* rhombohedral SnPb<sub>3</sub>O<sub>6</sub> (No. 148), uniaxial strain ∥ [11-20]: +2%: PBEsol volume 14.5 Å³/atom
* rhombohedral SnLu<sub>2</sub>N (No. 166): r2SCAN volume 19.0 Å³/atom
* rhombohedral Al<sub>7</sub>P<sub>2</sub>As<sub>3</sub>Bi<sub>2</sub> (No. 160): r2SCAN volume 24.5 Å³/atom
* tetragonal PdIrZr<sub>6</sub> (No. 139): PBEsol volume 19.8 Å³/atom
* orthorhombic MoYN<sub>3</sub> (No. 26): HSE06 volume 12.9 Å³/atom
* tetragonal Cu<sub>2</sub>BeSiS<sub>4</sub> (No. 121): LDA volume 15.9 Å³/atom
* orthorhombic Zn<sub>3</sub>BeSeTe<sub>2</sub>S (No. 25): r2SCAN+D3(BJ) volume 22.8 Å³/atom
* orthorhombic PtRhIrTi (No. 47), uniaxial strain ∥ [100]: -3%: r2SCAN volume 14.2 Å³/atom
* monoclinic BiSrBaSbO<sub>6</sub> (No. 8): PBEsol volume 15.1 Å³/atom
* monoclinic Zn<sub>4</sub>Li<sub>4</sub>AsP<sub>3</sub> (No. 8): vdW-DF2 volume 17.5 Å³/atom
* tetragonal GaTlCu<sub>2</sub>S<sub>4</sub> (No. 82): r2SCAN volume 20.4 Å³/atom
* rhombohedral Zn<sub>4</sub>Co<sub>2</sub>Mn (No. 166): PBEsol (remark: doubtful: the cells may differ in a second way, such as a distortion that only some of them made, so their differences needn't come from the stated change) volume 12.1 Å³/atom
* monoclinic GaAs (No. 12): r2SCAN volume 23.1 Å³/atom [observed: GaAs (F-43m): volume = 22.59 Å³/atom (diffraction)]
* tetragonal BiTaO<sub>5</sub> (No. 85): PBEsol volume 13.9 Å³/atom
* rhombohedral In<sub>2</sub>Sc<sub>2</sub>C (No. 166): r2SCAN+rVV10 volume 20.0 Å³/atom
* tetragonal Ga<sub>4</sub>PAsSb<sub>2</sub> (No. 82): LDA volume 24.1 Å³/atom
* trigonal Ge<sub>6</sub>SSe<sub>4</sub>Te (No. 156): r2SCAN (remark: doubtful: it relaxed to a cell whose proportions differ from the given one's by over 8%) volume 24.0 Å³/atom
* Y4Co2Pt2BC (I4/mmm): r2SCAN volume 18.0 Å³/atom
* monoclinic In<sub>2</sub>Ir (No. 12), +3% isotropic strain within the (001) plane: PBEsol volume 20.3 Å³/atom
* tetragonal NbTaAu<sub>5</sub>AgS<sub>8</sub> (No. 115): AM05 volume 25.5 Å³/atom
* Ba3Sc2O7 (I4/mmm): HSE06 volume 15.7 Å³/atom
* monoclinic YLaSbSe (No. 10): r2SCAN volume 29.5 Å³/atom
* GeSi3C6 (Cm): PET-OMAD-S (machine-learned potential) volume 9.7 Å³/atom
* tetragonal InZrSc<sub>2</sub>O (No. 123): PBEsol volume 17.2 Å³/atom